Q: What does r²SCAN+rVV10 give for Cs3InI4 (R3m, rhombohedral) (no spin)?
A: The calculated band gap is 2.93 eV.

Q: What does DFT-r2SCAN give for ThPS (P4/nmm, tetragonal)?
A: The calculated band gap is 0.00 eV.
Experimentally, it has a band gap of 0 eV (metallic, no gap).

Q: What does DFT-r2SCAN give for Si4O7Br2 (C2)?
A: The calculated band gap is 5.75 eV.

Q: What does DFT-HSE06 give for TiSi2O6 (C2/c, monoclinic)?
A: The calculated band gap is 5.22 eV.